When PtSe2 (Pa-3) is calculated with LDA+SOC (remark: doubtful: it includes the strain energy of another functional's geometry), the formation energy per atom is -0.24 eV/atom.
We ran r²SCAN on the (110) Ag1 Au1 Sc1 surface (I4mm) (5.0-Å-thick slab) and found that its calculated band-gap energy is 0.00 eV.
We ran r²SCAN on the (001) C1 Te2 Y4 surface (C2/m) (14.6-Å-thick slab) and found that its average nearest-neighbour interatomic distance is 2.631 Å, its extent of the slab's atomic coordinates along the surface normal is 12.16 Å and its minimum nearest-neighbour distance is 2.327 Å.
When As incorporated on the Co sublattice in A15 V3Co (substituted fraction x = 1/8) is calculated with r²SCAN, the lattice constant a is 4.628 Å, the average of the 12 shortest interatomic distances from the doping site is 2.601 Å and the atomic volume change ΔΩ/Ω0 is 0.802 %.
We ran HSEsol on a neutral Cu vacancy (next to 6 Al, 4 Cu and 2 Ni) in NiCu5Al4 (Cm) (30-atom cell) and found that its mean density of states in a window of roughly ±0.4 eV centred on EF is 0.265 states/eV per atom.
We ran MS-B86bl on Cr substituting for Ti in rock-salt TiC (Fm-3m) (3.7% Cr) and found that its mean density of states in a window of roughly ±0.4 eV centred on EF is 0.207 states/eV per atom.
We ran vdW-DF2 on Ba1 Ca1 O6 Zn4 (C2/m) (remark: doubtful: it includes the strain energy of another functional's geometry) and found that its formation energy per atom is -2.09 eV/atom.
We ran PET-MAD-S 1.6 (machine-learned potential) on the (10-10) Au1 Pt2 Sr6 surface (P-31m) (12.9-Å-thick slab) and found that its E_surf is 0.72 J/m^2.
We ran MACE-MPA-0 (machine-learned potential) on Ca3Mg2Ga4 (C2/m) and found that its G_Hill is 18.32 GPa, its E_VRH is 46.53 GPa, its Poisson's ratio (Hill) is 0.270, its aggregate compressional wave velocity VP is 4.158 km s⁻¹, its vt (polycrystal) is 2.336 km s⁻¹ and its θD from the mean sound velocity is 266.1 K.
We ran r²SCAN on the (110) surface of Ti3Co5Al2 (P4/mmm) (8.2 Å film) (remark: doubtful) and found that its E_vac − EF is 4.44 eV.
When Ca1 Ga3 Zn1 (I4mm) is calculated with PET-MAD-S 1.6 (machine-learned potential), the G_Hill is 34.98 GPa, the E_VRH is 87.34 GPa, the second-order elastic constant C11 is 100.8 GPa, the second-order elastic constant C12 is 27.95 GPa, the second-order elastic constant C13 is 37.42 GPa and the second-order elastic constant C33 is 116.9 GPa.
We ran HSE on Al2 Ru1 (I4/mmm) and found that its calculated largest Eg near the Fermi energy is 0.447 eV and its calculated energy separation between the highest filled and lowest empty states is 0.447 eV. As measured, Al2 Ru1 (Fddd) has a band gap of 0.3 eV (polycrystal, 95% dense, Arrhenius fit of resistivity above 500 K).
We ran r2SCAN+rVV10 on Mg14ZnSi (P-6m2) and found that its mean density of states in a window of roughly ±0.4 eV centred on EF is 0.375 states/eV per atom.
When a neutral Ir vacancy (site 3 of 3) in Ir5Rh3 (Cmmm) (32-atom cell) is calculated with optB88-vdW, the mean density of states in a window of roughly ±0.4 eV centred on EF is 1.103 states/eV per atom.
When the (101) ordered Ta0.5Nb0.5C surface (I4_1/amd) (8.0-Å-thick slab) is calculated with optB88-vdW, the mean density of states in a window of roughly ±0.2 eV centred on EF is 0.369 states/eV per atom.
When a neutral vacant S site (next to 4 Cd) in Cd3 Mg1 S2 Se2 (Amm2) (32 atoms/cell) is calculated with GGA-PBEsol, the calculated largest Eg near the Fermi energy is 1.558 eV and the calculated energy separation between the highest filled and lowest empty states is 1.558 eV.
We ran vdW-DF on a (110) film of Cu1 Ir1 Ti4 (about 8 Å thick, with gold in place of the outermost copper) (remark: doubtful) and found that its E_vac − EF is 3.73 eV.
When the (10-10) Co1 Ga3 Ti2 surface (P6_3/mmc) (8.7-Å-thick slab) is calculated with PET-OMat-S (machine-learned potential), the E_surf is 1.30 J/m^2.
When the (100) ordered Ga0.2Al0.8N surface (I-4) (13.9-Å-thick slab) is calculated with HSE, the E_surf is 4.32 J/m^2.
When Al2PAs (Pca21) is calculated with HSE, the lattice constant a is 6.822 Å, the cell parameter along the b axis is 6.828 Å, the lattice constant c is 6.822 Å, the calculated density is 3.341 g/cm3, the average nearest-neighbour interatomic distance is 2.365 Å and the minimum nearest-neighbour distance is 2.328 Å.
We ran PBEsol+DMFT on Si incorporated on the In sublattice in CsCl-type RhIn (Pm-3m) (6.25% Si doping) and found that its largest long-lived d-shell local moment in the paramagnetic state is 0.105 μ_B and its maximum instantaneous local moment of a d shell is 1.151 μ_B.
When the (100) Au2 Si2 Yb1 surface (I4/mmm) (8.5-Å-thick slab) is calculated with r²SCAN, the calculated band-gap energy is 0.00 eV.
We ran HSE on Sb incorporated on the Hg sublattice in Hg1 S1 Se1 Zn1 (P222_1) (substituted fraction x = 1/8) and found that its calculated largest Eg near the Fermi energy is 1.509 eV and its calculated energy separation between the highest filled and lowest empty states is 0.000 eV.
When a sheet of PbCdI4 (C2/m) (1 layer) is calculated with r2SCAN+D3(BJ), the calculated Eg^dir is 2.961 eV.